{"compound": "MgRuP2", "space_group": "R3m, no. 160", "system": "under 4 GPa", "method": "DFT (PBE)", "volume [Å3/atom]": 20}
{"compound": "ordered Ge0.5Sn0.5S2", "system": "nanosheet", "method": "DFT (PBEsol)", "ionization potential [eV]": 6.5}
{"compound": "Ruddlesden–Popper Li2La2Ti3O10", "system": "under 12 GPa", "method": "DFT (PBEsol)", "relative volume change [%]": -9.264}
{"compound": "YGa2AlN4", "space_group": "Pm, no. 6", "method": "DFT (PBEsol)", "lattice parameter along the a axis [Å]": 5.199, "lattice parameter b [Å]": 3.306, "lattice constant c [Å]": 5.856, "calculated density [g/cm³]": 5.138, "nearest-neighbor distance averaged over all atoms [Å]": 1.943, "lattice angle β of the conventional cell [deg]": 90.98}
{"compound": "Ca3CdO4", "space_group": "Cmmm", "system": "-1.5% uniaxial strain along [100]", "method": "PBE+D3(BJ)", "calculated lowest direct bandgap [eV]": 2.954}
{"compound": "tetragonal BaTiO3", "space_group": "P4mm", "experiment": "formation enthalpy = -397.6 kcal/mol, or -3.448 eV/atom (298 K)", "method": "DFT (PBEsol)", "ΔH_f [eV per atom]": -3.2}
{"compound": "CoAgCu2Al6", "space_group": "P3m1", "method": "DFT (PBEsol)", "lattice parameter along the a axis [Å]": 4.138, "lattice constant c [Å]": 10.02, "calculated density [g/cm³]": 5.095, "nearest-neighbor distance averaged over all atoms [Å]": 2.422, "min. Cu–1NN distance [Å]": 2.422, "longest Cu–X distance (X = first-shell neighbor) [Å]": 2.863}
{"compound": "β-zinc pyrovanadate", "space_group": "C2/m, no. 12", "system": "uniaxial [100] strain of -2.4%", "experiment": "unstrained Zn2V2O7 (C2/m): volume = 12.71 Å³/atom (diffraction)", "method": "DFT (PBEsol)", "volume [Å3/atom]": 12}
{"compound": "In3P2As", "space_group": "Cm", "system": "Cm order with 39% unlike pairs", "method": "rSCAN", "remark": "doubtful: it includes the strain energy of another functional's geometry", "relative energy vs. the Cm ordering with 50% heteroatomic pairs [meV/atom]": 1.464}
{"compound": "Zr2MoN3", "space_group": "P-3m1", "method": "PET-OMat-S (machine-learned potential)", "volume [Å3/atom]": 11}
{"compound": "TaMo2CN2", "space_group": "Amm2, no. 38", "method": "MACE-MPA-0 (machine-learned potential)", "incompressibility [GPa]": 402}
{"compound": "Li2BiNbO6", "space_group": "R3, no. 146", "method": "DFT (r2SCAN)", "calculated lowest direct bandgap [eV]": 2.113}